hybrid DFT (HSE06) run on Tl3H2F (#139), on the lattice of K3H2F finished: computed band-gap energy = 0.00 eV
DFT-PBEsol run on Zr3Mo3N4 (#155) finished: electrical resistivity at 300 K = 66.6 micro-ohm cm
DFT-PBEsol run on MoRuNiAl (F-43m), on the lattice of TiRuNiAl finished: lowest q = 0 optical phonon frequency ν_opt (minus sign if imaginary) = 128.8 cm^-1
hybrid DFT (HSE06) run on Mn3FeB4 (Pm) finished: average DOS within approximately ±0.4 eV of the Fermi level = 0.250 states/eV per atom, spin polarization near the Fermi level = -14.44 %, largest atomic spin magnetic moment = 3.268 μB
MACE-MPA-0 (machine-learned potential) run on BaTiS3 (R-3c) (remark: without LO-TO splitting) finished: highest optical phonon frequency at Γ = 384 cm^-1; vs measured: BaTiS3 (hexagonal room-temperature phase, P63cm): highest zone-centre phonon = 385 cm⁻¹ (300 K, polarized Raman)
BEEF-vdW run on HfRhAu2 (#123) finished: enthalpy of formation = -0.42 eV per atom
DFT-PBEsol run on YTiRh2 (#123) finished: lowest q = 0 optical phonon frequency ν_opt (minus sign if imaginary) = 100.9 cm^-1, phonon-limited basal-plane resistivity at 300 K = 31.82 micro-ohm cm, phonon-limited electrical resistivity ρc at 300 K = 36.90 micro-ohm cm, λep = 0.541, 300 K electron mean free path = 4.221 nm
DFT (LDA) run on LaZn (#221) finished: computed band-gap energy = 0.00 eV; vs measured: band gap = 0 eV (B2, a metal, no gap)
DFT-PBEsol run on Mg2AgGaTe4 (#121), +1.5% uniaxial strain along [001] finished: energy difference ΔE with respect to the unstrained lattice = 0.561 meV atom⁻¹, uniaxial stress (tension positive) = 0.388 GPa
hybrid DFT (HSE06) run on VTe2 (vanadium ditelluride) (#160), on the lattice of TaTe2 finished: average DOS within approximately ±0.2 eV of the Fermi level = 0.251 states/eV per atom, spin polarization near the Fermi level = 48.56 %, largest atomic spin magnetic moment = 1.528 μB
DFT (LDA) run on YAgAuIn (I-4m2) finished: V/N = 19.5 A^3/atom
hybrid DFT (HSE06) run on HfRuFeAl (#216) finished: net spin moment = 0.25 μ_B/atom